PBE0 gives TiO2(B) (C2/m) a calculated bandgap energy of 5.03 eV. Measurements on it find a band gap of 3.0 eV (TiO2 (B), n-type).

rev-vdW-DF2 predicts that PdAsSe (Immm) (under an applied pressure of 20 GPa) has a calculated bandgap energy of 0.00 eV.

PBE+D3 predicts that InAlPAs (Pmm2) (at 0.5 GPa) has a calculated bandgap energy of 0.94 eV.

GFN1-xTB (tight binding) predicts that MoWSe4 (P-3m1) (remark: doubtful: it relaxed to a cell whose proportions differ from the given one's by over 8%) has a calculated bandgap energy of 0.97 eV. In experiments on Mo0.5W0.5Se2 (monolayer, P63/mmc), the optical gap is 1.63 eV (monolayer, 12 K, photoluminescence).

mBJ predicts that ordered CdS<sub>0.5</sub>Te<sub>0.5</sub> (P3m1) (P3m1 ordering, 25% unlike pairs) has a calculated bandgap energy of 1.24 eV.

DFT-PBE gives the tungsten vanadium nitride WVN<sub>2</sub> (P6<sub>3</sub>/mmc) a calculated bandgap energy of 0.00 eV.

DFT (LDA) predicts that Pb2TiSnO6 (P4mm) has a calculated bandgap energy of 1.03 eV.

r2SCAN0 predicts that the indium scandium aluminum nitride InSc<sub>2</sub>AlN<sub>4</sub> (P-4m2) ((001) biaxial strain, ε = -0.75%) has a calculated bandgap energy of 3.92 eV.

DFT-PBEsol predicts that MgAg<sub>3</sub> intermetallic (Pm-3m) (constrained to the MgPd<sub>3</sub> lattice) has a calculated bandgap energy of 0.00 eV.

DFT (r2SCAN) predicts that the hafnium zirconium nickel silicide Hf<sub>2</sub>ZrNiSi<sub>4</sub> (Pm) (uniaxial strain ∥ [010]: +1%) has a calculated bandgap energy of 0.00 eV.

hybrid DFT (HSE06) predicts that PbGe4Se2Te3 (Cm) has a calculated bandgap energy of 0.55 eV.

DFT-PBEsol gives ScHfMn4 (F-43m) a calculated bandgap energy of 0.00 eV.

HSE06@PBE gives Ca2SeTe (R-3m) a calculated bandgap energy of 2.51 eV.

DFT-PBE gives the copper zinc oxide CuZnO<sub>2</sub> (P4/nmm) (constrained to the SnZnO<sub>2</sub> lattice) a calculated bandgap energy of 0.00 eV.

hybrid DFT (HSE06) gives a sheet of WMoO6 a calculated bandgap energy of 2.34 eV.

hybrid DFT (HSE06) predicts that Ta<sub>2</sub>NbPO<sub>10</sub> (Pmm2) has a calculated bandgap energy of 2.00 eV.